LiCrBr₄ (P2/m, no. 10), ultrathin sheet, 3 layers
functional: vdW-DF-C09
harmonic mean of the directional hole effective masses: 0.920 m_e
maximum atom-resolved spin moment: 3.072 Bohr magnetons

PtZn3 (I4/mmm), (100) surface, 3.8 Å film
functional: AM05
remark: doubtful
mean density of states in a window of roughly ±0.2 eV centred on E_F: 0.383 states/eV per atom

La₆Ge₃I₅ (P1̄, no. 2), neutral I vacancy defect (site 1 of 3), 28-atom cell, from the pure elements
functional: DFT-r2SCAN
E_f: 3.89 eV

CaMnF₆ (C2/m, no. 12), (010) face, 11.4 Å film
functional: DFT-PBEsol
calculated energy band gap: 1.10 eV

MnP-type IrSi (Pnma), (010) surface, 4.9 Å film
functional: DFT-r2SCAN
surface energy: 2.11 J/m2

CoNi₄Cu₅ (C2/m, no. 12), (110) face, 10.1 Å film
functional: DFT-PBEsol
work function: 4.80 eV

zinc metasilicate (Ibam, no. 72), Co-for-Si substitution, 1 in 8
functional: AM05
M_tot per cell: 5 Bohr magnetons
maximum atom-resolved spin moment: 3.022 Bohr magnetons

Ni3ZnN (Pm-3m), B substituting for N, 1 in 8
functional: DFT-r2SCAN
mean density of states in a window of roughly ±0.4 eV centred on E_F: 0.673 states/eV per atom

BaRhIrSn₂ (P4/nmm, no. 129), (100) face, 4.6 Å film
functional: r2SCAN+SOC
work function: 3.34 eV

SrBi₂O₆ (P6₃/mcm, no. 193), (101̄1) face, 6.6 Å film
functional: PET-OMat-S (machine-learned potential)
surface energy: 0.95 J/m2

Sc4IrCuAuIn (P2/m)
functional: vdW-DF2
mean density of states in a window of roughly ±0.4 eV centred on E_F: 0.698 states/eV per atom

In3GaAs4 (R3m), neutral F interstitial, 48-atom cell, from the pure elements
functional: DFT-r2SCAN
E_f: -2.35 eV

YRhAu₂ (I4/mmm, no. 139)
functional: DFT-r2SCAN
a-axis lattice constant: 4.010 Å
cell length c: 9.041 Å

Fr2PdAs (Amm2)
functional: DFT-r2SCAN
volume per atom: 38.8 Å3/atom

MgInAl (P4/nmm), (100) surface, 6.2 Å film
functional: HSE12s
calculated energy band gap: 0.00 eV

gamma-zirconium monohydride
functional: DFT (LDA)
volume per atom: 12.4 Å3/atom
expt.: volume = 13.01 Å³/atom (diffraction)

yttrium disilicide (P6/mmm, no. 191), Sn-for-Y substitution, 1 in 8
functional: HSE12+SOC
mean density of states in a window of roughly ±0.4 eV centred on E_F: 0.418 states/eV per atom

MgGa₅ (R32, no. 155), neutral Mg vacancy defect, 24-atom cell
functional: DFT-r2SCAN
mean density of states in a window of roughly ±0.4 eV centred on E_F: 0.350 states/eV per atom

V₃P (I4̄, no. 82), neutral C at an interstitial site, 32-atom cell
functional: r2SCAN+D3(BJ)-ATM
mean density of states in a window of roughly ±0.4 eV centred on E_F: 0.748 states/eV per atom

CoCuAl₅ (R3m, no. 160), (112̄0) face, 7.0 Å film
functional: DFT-r2SCAN
surface energy: 1.29 J/m2

Mg₂Al₂Se₃Te₂ (P3̄m1, no. 164), ultrathin sheet, 1 layer
functional: r2SCAN+D4
harmonic mean of the directional hole effective masses: 0.562 m_e

wurtzite indium antimonide (P6₃mc, no. 186)
functional: DFT-r2SCAN
formation energy: -0.23 eV/atom
expt.: InSb (F-43m): formation enthalpy = -7.44 kcal/mol, or -0.161 eV/atom (298 K)

Ba2SeTe (P4/mmm)
functional: DFT-HSE06
calculated energy band gap: 2.49 eV

Mo₃Cr (P4/mmm, no. 123), (110) face, 6.5 Å film
functional: HISS
remark: doubtful: it includes the strain energy of another functional's geometry
surface energy: 3.64 J/m2

Ru₃Rh (Imm2, no. 44), (100) face, 6.7 Å film
functional: DFT-HSE06
remark: doubtful: it includes the strain energy of another functional's geometry
surface energy: 3.45 J/m2

ordered W₀.₅Mo₀.₅Se₂ (R3m, no. 160), neutral Mo vacancy defect, 24-atom cell
functional: DFT-HSE06
calculated widest band gap in the vicinity of the Fermi level: 0.632 eV
calculated energy gap between occupied and unoccupied states: 0.040 eV
expt.: W0.5Mo0.5Se2 (monolayer, P63/mmc): optical gap = 1.57 eV (monolayer, 300 K, photoluminescence)

scheelite-type calcium molybdate (I4₁/a, no. 88), (001) face, 8.5 Å film
functional: DFT-r2SCAN
EA: 3.99 eV

LiMgCl₂Br (P2₁/m, no. 11), (010) face, 11.3 Å film
functional: rVV10
EA: 2.67 eV

Sr₅RhAg₂ (P1̄, no. 2), Au-for-Rh substitution, 1 in 4
functional: DFT-HSE06
substitution energy E_sub: -0.89 eV

Rb₂NaP (P6₃/mmc, no. 194), (101̄0) face, 9.1 Å film
functional: DFT-HSE06
EA: 2.01 eV

Zr6NbAu (C2/m), Ga substituting for Au, 1 in 4
functional: DFT-PBEsol
mean density of states in a window of roughly ±0.4 eV centred on E_F: 1.196 states/eV per atom

MgSnP (P4/nmm, no. 129)
functional: DFT-r2SCAN
a-axis lattice constant: 4.399 Å
cell length c: 8.192 Å
density ρ: 3.645 g/cm^3
mean NN distance: 2.525 Å
shortest interatomic contact: 2.513 Å